Computed values

formula	space group	case	method	volume [Å³/atom]	lab value
CuZnAlSe$_3$	C222$_1$	-	r²SCAN	22.0	-
BaAlRhO$_4$	Pc	-	r²SCAN	14.4	-
Mn(N$_2$H$_4$)(SO$_4$)	Pccn	-	r²SCAN	9.5	volume = 9.55 Å³/atom (293 K, diffraction)
Mn$_2$FeBr$_6$	Pnnm	-	r²SCAN+rVV10	25.1	-
Fe3CrO6	Cm	-	HSE06	10.9	-
ScS$_2$	P2/c	-	r²SCAN+rVV10	21.8	-
SnRhIn6Cu8O16	P1, #1	-	r²SCAN	13.5	-
AlGe$_2$N$_3$	Cc	-	r²SCAN	12.3	-
LaAu$_3$C$_3$	P2$_1$/m	-	r²SCAN	16.9	-
h-indium manganite	P6$_3$cm	-	r²SCAN	11.5	-
Mo$_4$C	P$\bar{3}$m1	-	r²SCAN	13.9	-
MgAlGeN$_3$	Pna2$_1$	-	r²SCAN	11.3	-
BaClF$_5$	P2$_1$/m	-	r²SCAN	15.4	-
ordered AgIn$_{0.5}$Al$_{0.5}$O$_2$	P$\bar{3}$m1	-	r²SCANh	12.7	-
(CH$_4$ON$_2$)$_2$(As$_4$O$_6$)	P4$_2$/nmc	-	HSE06+D3	15.2	-
Zn$_3$RuO$_5$	P6$_3$/mmc	-	r²SCAN	11.4	-
VSn$_2$	Fddd	-	r²SCAN	20.7	volume = 20.24 Å³/atom (diffraction)
BaAg$_2$O$_2$	I4$_1$/amd	-	r²SCAN	18.5	-
Pb3S	P4/nmm	no spin	r²SCAN+rVV10	28.8	-
Rb$_6$Ti$_7$Te$_{14}$	P$\bar{3}$	-	r²SCAN	32.7	-
Mo4Ir5Ge	P21	-	r²SCAN	15.0	-
silicon(IV) oxide	I$\bar{4}$3m	-	r²SCAN	18.8	SiO2 (P3121): volume = 12.62 Å³/atom (diffraction)
HfGe$_2$N$_4$	C2/m	-	r²SCAN	11.9	-
Ta$_2$ON$_2$	Pca2$_1$	-	r²SCAN	11.4	-
copper(II) metaborate	C2/c	-	r²SCAN+U	7.8	CuB2O4 (I-42d): volume = 8.82 Å³/atom (diffraction)
SrZn2Sn2	P21/m	-	r²SCAN	24.3	-
Li$_4$TeO$_5$	I4/m	-	r²SCAN	9.2	Li4TeO5 (P-1): volume = 9.12 Å³/atom (diffraction)
K$_2$P	R$\bar{3}$m	-	r²SCAN+rVV10	30.3	-
MnS	R-3m	-	r²SCAN+rVV10	20.9	MnS (F-43m): volume = 21.95 Å³/atom (diffraction)
MoPNSe3	Pm	-	r²SCAN+rVV10	21.3	-
ZrTiVMn$_3$	P$\bar{3}$m1	-	r²SCAN	15.3	-
LaCr$_3$	P2$_1$/m	-	r²SCAN	20.1	-